Calculations on ScInPbCl6 (P312) (+1.5% uniaxial strain along [0001]) with r2SCAN yield a cell volume per atom of 32.0 A^3/atom.

With PET-OMat-S (machine-learned potential), we obtain for monoclinic Fe2Ca2N3 (C2/m) a cell volume per atom of 12.7 A^3/atom.

With PBEsol, we obtain for cubic In4Mn4WCr3Mo4 (P-43m) a cell volume per atom of 14.5 A^3/atom.

Calculations on CoGaAl (P42/mmc) (+1% uniaxial strain along [001]) with TM yield a cell volume per atom of 14.5 A^3/atom.

With r2SCAN+D3(BJ), we obtain for C18H22Al2O4Se2 (P-1) (at 4 GPa) a cell volume per atom of 8.8 A^3/atom. Experiment gives C18H22Al2O4Se2 (P-1) at ambient pressure a volume of 11.39 Å³/atom (163 K, diffraction).

Calculations on tetragonal Hg4AgBa2Sb3 (P-4m2) with PBEsol yield a cell volume per atom of 28.9 A^3/atom.

With PET-MAD-S 1.6 (machine-learned potential), we obtain for tetragonal Al5SiS4 (I4/m) a cell volume per atom of 16.8 A^3/atom.

Calculations on trigonal Sn3Pb3S2Se4 (P-3m1) with PET-OMat-S (machine-learned potential) yield a cell volume per atom of 27.9 A^3/atom.